First-principles data

Calculations on BaTi5O11 (P21/c) with HSE06+D3 yield an average volume per atom of 11 Å³ per atom. As measured, it has a volume of 11.77 Å³/atom (diffraction). Calculations on EuSe2 (I4/mcm) with PBE0 yield an E_f of -1.5 eV/atom. With vdW-DF2, we obtain for α-WCl₆ a computed Eg of 1.5 eV. Calculations on B20 OsSi (r2SCAN-optimized structure) with DD-RSH-CAM with spin-orbit coupling yield a computed Eg (direct) of 0.58 eV. Measurements on OsSi (P213) find a band gap of 0.34 eV (cubic). Calculations on Ag2MoO4 (Fd-3m) with optB88-vdW yield an average volume per atom of 15 Å³ per atom. Experimentally, it has a volume of 14.45 Å³/atom (298 K, diffraction). With r²SCAN+D3, we obtain for α-Fe₂O₃ an a of 4.999 Å and a cell parameter along the c axis of 13.725 Å. As measured, Fe2O3 (R-3c) has a = 5.035, c = 13.72 Å (corundum). Calculations on L12 Ni₃Fe (Pm3̄m, cubic) with PBE yield a shear modulus (isotropic average) of 96.4 GPa, an isotropic modulus of elasticity E of 248 GPa, an isotropic transverse contraction ratio of 0.288, an elastic stiffness c11 of 277 GPa, an elastic stiffness c12 of 155 GPa and an elastic stiffness c13 of 155 GPa. In the lab, Ni3Fe (Pm-3m) shows a C11 of 246 GPa (298 K) and a C12 of 153.8 GPa (rectangular parallelepiped resonance). With r²SCAN0, we obtain for KTA (KTiO₅As) (remark: of the electrons alone, at long wavelengths) a n of 1.76 and a birefringence magnitude of 0.0865. Experimentally, KTiO5As (Pna21) has a size of the birefringence of 0.0863 (at 1064 nm).